Calculated properties

Calculations on rhombohedral ordered Cd<sub>0.75</sub>Mg<sub>0.25</sub> (#166) with GGA-PBEsol yield a volume of 21.1 A^3/atom. Measurements on Cd0.75Mg0.25 (P63/mmc) find a volume of 21.22 Å³/atom (diffraction).

With MACE-MPA-0 (machine-learned potential), we obtain for trigonal PbSi<sub>3</sub>C<sub>2</sub>Ge<sub>2</sub> (#156) an E<sub>form</sub> of 0.17 eV atom⁻¹.

With SCAN, we obtain for cubic CoFe (#221) (in the FePd lattice) an average electron speed at the Fermi level of 8.257 10⁵ m/s and a highest spin magnetic moment among all atomic sites of 3.162 μB. When unstrained CoFe (Pm-3m) is measured, the ordered moment is 2.9 μB (for Fe, ordered alloy, neutron diffraction and magnetometer).

Calculations on AlB2-type scandium diboride (+2% [11-20] uniaxial strain) with GGA-PBEsol yield a volume of 10.0 A^3/atom. As measured, unstrained ScB2 (P6/mmm) has a volume of 10.08 Å³/atom (diffraction).